AFQMC run on cubic cadmium monosulfide [F-43m], on the r2SCAN structure (remark: in a supercell of 8 atoms, carried to the infinite crystal by the RPA) finished: atomic volume = 24.9 A^3/atom [measured: volume = 24.81 Å³/atom (diffraction)]
r²SCAN+D3 run on α-calcium difluoride finished: clamped-ion dielectric permittivity ε(∞) = 2.20 [measured: electronic permittivity = 2.06]
PBE0 run on calcium metastannate (CaSnO3) [Pnma] finished: shear modulus of a randomly oriented polycrystal = 90.6 GPa, E (polycrystalline average) = 230 GPa, Poisson coefficient ν in the isotropic approximation = 0.272, elastic stiffness constant C11 = 308 GPa, elastic stiffness constant C12 = 104 GPa, elastic stiffness constant C13 = 120 GPa [measured: shear modulus = 89.3 GPa (powder, ultrasonic interferometry)]
GGA-PBE run on P2Se5 [P21/c] finished: lattice parameter a = 7.207 Å, b-axis lattice constant = 22.383 Å, unit-cell parameter c = 6.226 Å, angle β between lattice vectors a and c = 114.49 degrees
GGA-PBEsol run on alpha-bismuth iron oxide finished: bulk elastic modulus = 115 GPa [measured: bulk modulus = 100 GPa (powder, synchrotron XRD in a diamond anvil cell at room temperature)]
SCAN run on calcium metagermanate perovskite [Pnma] finished: elastic stiffness constant C33 = 342 GPa, elastic stiffness constant C44 = 131 GPa, elastic stiffness constant C66 = 147 GPa
BEEF-vdW run on dithallium dicadmium sulfate (Tl2Cd2(SO4)3) [P2_13] finished: atomic volume = 15.9 A^3/atom [measured: volume = 14.89 Å³/atom (295 K, diffraction)]
GGA-PBE run on monazite-type lanthanum orthovanadate finished: lattice parameter a = 6.760 Å, b-axis lattice constant = 7.342 Å, unit-cell parameter c = 8.457 Å, angle β between lattice vectors a and c = 125.51 degrees [measured: b = 7.281, c = 6.722 Å (monoclinic (monazite type), powder, P21/n setting, XRD reference data, on the paper's own axes)]